Computed values

CsK2Au3Sb2 [R-3m] by HSE06 → calculated smallest valence-to-conduction band separation at the same k-point 1.49 eV
Ba3Ge2N2 [P2_1/m] by r2SCAN+rVV10 → net magnetization 0.00 μB per atom
Li2BeF4 [Pnma] by r2SCAN+rVV10 → volume per atom 12.3 A^3/atom [expt.: Li2BeF4 (R-3): volume = 10.82 Å³/atom (diffraction)]
Rb3BN2 [C2/c] by r2SCAN+rVV10 → E_form -0.55 eV/atom
zirconium nitride (ZrN) [P4/nmm] by r2SCAN → net magnetization 0.00 μB per atom
MgIn2Sn2 [C2/m] by r2SCAN → D_calc 6.42 g/cc, E_hull (compound itself excluded from the hull) 114 meV per atom, cohesive energy 2.57 eV/atom, DOS at the Fermi level 0.44 per eV per atom
NiSi2P3 [Imm2] by PBEsol, quasi-harmonic to first order → average linear thermal expansion coefficient at 300 K (PBEsol) 3.4 ×10⁻⁶ K⁻¹, average linear thermal expansion coefficient from 300 to 1000 K calculated with PBEsol 4.6 ×10⁻⁶ K⁻¹, thermodynamic Gruneisen parameter γth from PBEsol at T = 300 K 0.56, αV BT (300 K, PBEsol) 1.13 MPa/K
β-tellurium trioxide by r2SCAN+rVV10 → electron band mass 0.52 m_e
calcium cyanamide (CaCN2) [R-3m] by HSE06 → static dielectric constant ε0 7.7
Cd2NbS2 [R3m] by r2SCAN+rVV10, for the best-conducting or the mean polarisation → Epl of the lowest plasmon mode (best-conducting or average polarization) 17.62 eV
Na7CdBC57 [P1], wavelength: 633, thickness: 10 by PBEsol → CIELAB a* 38, yellowness (b*) -14, metric chroma (C*) 41, planar-surface αs 56 %, visible light transmission (VLT) at 10 nm film thickness 93 %, width of the photon-energy range with indefinite permittivity 1.34 eV
SnICl [Pca2_1] by r2SCAN, of the electrons alone, at long wavelengths → optical anisotropy Δn 0.155, refractive index n 2.377
MgCu2Al [P3m1] by r2SCAN → width of the photon-energy range with indefinite permittivity 0.00 eV, metric chroma (C*) 1, lightness index L* 86, CIELAB a* -1, yellowness (b*) -1, minimum plasma frequency over polarization directions 5.02 eV
o-silicon phosphide by an optimally tuned hybrid (PBE-based) → excess of the minimum direct energy gap over Eg as predicted by the optimally tuned hybrid 0.12 eV, tuned short-range Fock exchange fraction α 21.8 %, spread of the WF selected for tuning 3.02 Å²
BaGeP2Se6 [P2_1] by r2SCAN → optical dielectric constant 6.71
Cs2TiN2 [Ibam] by GW (G0W0@r2SCAN) → calculated Eg 2.48 eV